First-principles data

MACE-MPA-0 (machine-learned potential) gives Cu2MnNiAs2 [P21/m] a bulk modulus B of 70 GPa.
DFT (PBE) gives a thin (001)-oriented layer of Sr2AuC (about 10 Å thick) a calculated band gap of 0.0 eV.
DFT (r2SCAN) predicts that the (11-20) surface of wurtzite SiGe [P63mc] (5.9 Å film, hydrogen-capped) has a calculated band gap of 2.5 eV. In the lab, Si0.5Ge0.5 (alloy, amorphous) shows an optical gap of 1.43 eV (film, hydrogenated a-Si,Ge:H, about 50 at.% Ge, magnetron sputtered, Tauc plot).
DFT (PBEsol) predicts that a sheet of Ge4SSe3 has an electron affinity (EA) of 3.4 eV.
rev-vdW-DF2 gives orthorhombic PdS2 [No. 61] a length of lattice vector a of 5.524 Å, a unit-cell parameter b of 5.601 Å, a cell parameter along the c axis of 7.404 Å, a ρ_calc of 4.944 g/cm³, an average nearest-neighbor distance of 2.189 Å and a mean layer spacing of 3.702 Å. In the lab, PdS2 (Pbca) shows a = 5.46, b = 5.541, c = 7.531 Å (diffraction, on the paper's own axes) and a density of 4.71 g/cm³ (orthorhombic).
SevenNet-0 (machine-learned potential) gives Al4BAs5 [No. 44] a V/N of 21 Å³/atom.
PBE+D3(BJ) gives NbMoS4 [Cm] a mean layer spacing of 5.873 Å.
optB88-vdW predicts that a neutral Ge vacancy (site 2 of 3) in SiGe3 [P-6m2] (32-atom cell, Si-rich) (remark: doubtful: it includes the strain energy of another functional's geometry) has a formation energy E_f of 1.5 eV.
DFT (PBE) gives a neutral vacant H site (Va_H) in alpha-CsHF2 [No. 140] (32-atom cell) a M_tot per cell of 1 μB and a largest on-site spin moment of 0.497 μB.
PBE+D3(BJ) gives In4TeSeS2 [No. 8] a mean layer spacing of 8.423 Å.
HSE06@PBE gives an isolated sheet of InGaS2 [No. 164] (3 layers) a calculated band gap of 2.0 eV.
MACE-MPA-0 (machine-learned potential) predicts that a neutral vacant Br site (Va_Br) in NaLiClBr [No. 160] (28-atom cell, from the pure elements) has a formation energy E_f of 3.0 eV.
DFT (r2SCAN) gives a (110) slab of θ-Al2O3 [No. 12] (11.4 Å film) an IP of 6.7 eV.
HSE06@PBE gives a (10-10) slab of wurtzite GaP (6.7 Å film) a calculated minimum direct band gap of 2.423 eV. Experimentally, GaP (wurtzite, P63mc) has a band gap of 2.13 eV (nanostructure, 4 K).
HSE06@PBE predicts that CdH2O2 [No. 164] has a calculated band gap of 3.3 eV. Experiment gives CdH2O2 (P-3m1) a band gap of 4.45 eV (nanostructure, 40 nm, optical absorption).
HSE06@PBE gives Al substituting for In in InGaZnO4 [R3m] (1 in 4) a calculated maximum gap around the Fermi energy of 3.221 eV and a calculated HOMO-LUMO energy gap ΔEHL of 3.221 eV. In experiments on undoped InGaZnO4 (phase not stated), the band gap is 3.4 eV.